Mg₂CdZn₃O₆ (space group R3, No. 146), +2.4% strain along [0001], no Poisson relaxation by HSE03 -> theoretical band gap 2.61 eV
6H-SiC (space group P6₃mc, No. 186), 12 GPa, starting geometry P63mc (variant 2) by Vashishta (force field) -> volume 9.8 Å³ per atom [measured: SiC (6-layer polytype, P63mc) at ambient pressure: volume 10.36 Å³/atom (diffraction)]
Sb₂Se₃, nanosheet by HSE03 -> electron affinity 4.41 eV
TaRhS4, sheet by HSEsol -> theoretical smallest direct gap 0.987 eV
zinc-blende GaN (space group F-43m), -2.4% biaxial strain in the (110) plane by PET-OMat-S (machine-learned potential) -> lowest optical phonon at the zone centre (negative if imaginary) 533.1 cm⁻¹
GeY₂O₄ (space group I4/mmm, No. 139) by MACE-MPA-0 (machine-learned potential) (remark: without LO-TO splitting) -> highest zone-center phonon frequency 399 cm⁻¹
Ba₂Ti₂Fe₂As₄O (space group I4/mmm, No. 139), +3.6% biaxial strain parallel to (001), zero out-of-plane strain by GGA-PBE (remark: doubtful) -> density of states within about 0.4 eV of the Fermi level 0.764 states/eV per atom, energy relative to the unstrained cell 34.53 meV/atom, mean in-plane stress, positive in tension 7.173 GPa
ScPb₂NbO₆ (space group Pmm2, No. 25), biaxial ε_∥ = -1%, (010) plane by MACE-MPA-0 (machine-learned potential) -> energy relative to the unstrained cell 1.659 meV/atom, mean in-plane stress, positive in tension -1.879 GPa
Mg2Zn3O5 (space group R-3m), at 9 GPa by GGA-PBE -> mean electron effective mass 0.27 electron masses
BaPtP (space group P2₁3, No. 198), [111] axis strained uniaxially by +1.5% by GGA-PBEsol -> volume 23.3 Å³ per atom
CsCl-type RuSc by rVV10 -> density of states within about 0.2 eV of the Fermi level 0.922 states/eV per atom, mean Fermi velocity 5.206 10⁵ m/s
SrNaIn₂ (space group Fm-3m, No. 225), [110] axis strained uniaxially by -1.6% by PET-OMat-S (machine-learned potential) -> energy relative to the unstrained cell 0.666 meV/atom, uniaxial stress, positive in tension -0.430 GPa
Mo₂Ta₂CN₃ (space group P3m1, No. 156) by GGA-PBE -> volume 10.7 Å³ per atom
Al2SeS (space group P-6m2), +4.5% biaxial strain in the (0001) plane, other dimensions held by PBE+D3(BJ) -> mean distance to the nearest neighbour 2.433 Å, shortest distance from S to its first shell of neighbours 2.390 Å, longest distance from S to its first shell of neighbours 2.390 Å
SnSb (space group Pmna, No. 53), biaxial ε_∥ = -1%, (001) plane by GGA-PBE (remark: doubtful) -> energy relative to the unstrained cell 1.561 meV/atom
CaSnH₄ (space group P-6m2, No. 187) by LDA -> density of states within about 0.2 eV of the Fermi level 0.090 states/eV per atom